Simulation summary

Calculations on ordered Sc0.5Al0.5N(11-20) surface in #166 (thickness t = 9.1 Å) with WC yield an electron affinity of 2.77 eV.
Experimentally, CoSi2 (Fm-3m) has a volume of 12.87 Å³/atom (diffraction). With DFT-PBEsol, we obtain for fluorite-type CoSi2 in Fm-3m a volume of 12.5 Å³ per atom.